{"compound": "MgS", "space_group": "Cm, #8", "method": "DFT-r2SCAN", "average volume per atom [Å³ per atom]": 18.2, "experiment": "MgS (Fm-3m): volume = 17.61 Å³/atom (diffraction)"}
{"compound": "TaRu3C", "space_group": "Pm-3m", "method": "DFT-PBEsol", "rigidity modulus [GPa]": 166, "elastic modulus [GPa]": 424}
{"compound": "CaMgSnS₄", "space_group": "P4₁22, #91", "method": "r2SCAN+rVV10", "formation enthalpy [eV atom⁻¹]": -1.35}
{"compound": "SrLaTl₂", "space_group": "P4/mmm, #123", "system": "(100) surface plane", "method": "RPBE", "RPBE adsorption energy of N [eV]": -1.41}
{"compound": "Ag₁₆Cd₇TcSi₈Te₈Se₂₄", "space_group": "Cm, #8", "method": "DFT-r2SCAN", "average volume per atom [Å³ per atom]": 27.0}
{"compound": "Re₅PtB", "space_group": "Cmcm, #63", "system": "(041) surface plane", "method": "DFT-r2SCAN", "surface energy per unit area [J/m^2]": 2.95}
{"compound": "Li₅Ru₄O₁₂", "space_group": "P2/m, #10", "method": "DFT-r2SCAN", "density [g/cm3]": 4.77, "energy relative to competing phases [meV per atom]": 41, "E_coh [eV atom⁻¹]": 4.72}
{"compound": "FeAl2Te4", "space_group": "R-3m", "method": "r2SCAN+rVV10", "density [g/cm3]": 4.98, "energy relative to competing phases [meV per atom]": 63, "E_coh [eV atom⁻¹]": 3.55}